We ran TM on intermetallic MnPd2Pb (space group Fm-3m, cubic) (+2.4% biaxial strain parallel to (001)) and found that its mean atomic volume is 16.9 Å³/atom.
When Ca4Zn4S5Se3 (space group P3m1) is calculated with DFT (r2SCAN), the mean atomic volume is 26.1 Å³/atom.
We ran DD-RSH-CAM on Al3AsInP3 (space group Amm2, orthorhombic) (at p = 2 GPa) and found that its calculated minimum vertical band gap is 1.783 eV.
We ran HISS on NSc2Si2Y2 (space group I4/mmm, tetragonal) and found that its calculated VBM–CBM gap is 0.00 eV.
We ran r2SCAN0 on As2CdP2Sn2Zn (space group C2, monoclinic) (ε = +3% along [001], all other strain components zero) and found that its calculated VBM–CBM gap is 1.48 eV.
We ran DFT (r2SCAN) on NaRbBi2Se4 (sodium rubidium bismuth selenide) (space group C2, monoclinic) and found that its ΔHf is -0.80 eV per atom.
When wurtzite InAs (space group P63mc) (-4.5% biaxial strain in the (0001) plane, other dimensions held) is calculated with DFT (PBEsol), the calculated VBM–CBM gap is 0.00 eV. When InAs (wurtzite, P63mc) is measured, the band gap is 0.48 eV (nanostructure, 10 K, polarized photocurrent spectroscopy).
We ran r2SCAN+SOC on intermetallic AgGa (space group P-6m2, hexagonal) and found that its DOS within ~0.2 eV of EF is 0.257 states/eV per atom and its Fermi-surface average of vF is 11.47 10⁵ m/s.
When Zr2N (zirconium nitride) (space group P42/mnm, tetragonal) (at the lattice parameters of Ti2N) is calculated with WC, the DOS within ~0.2 eV of EF is 0.513 states/eV per atom.
We ran r2SCAN+D4 on MgHg2Zn3Te6 (space group P3m1) (remark: doubtful: it includes the strain energy of another functional's geometry) and found that its ΔHf is -0.48 eV per atom.
We ran SCAN+rVV10 on VPd2Al (space group Fm-3m) (on the lattice of VNi2Al) and found that its magnetic moment is 0.53 μB/atom.
When intermetallic TiNb5W2Al4 (space group I4mm, tetragonal) ([110], [001] shear strain component = +2.4%) is calculated with MACE-MPA-0 (machine-learned potential), the shear stress σs is 1.874 GPa.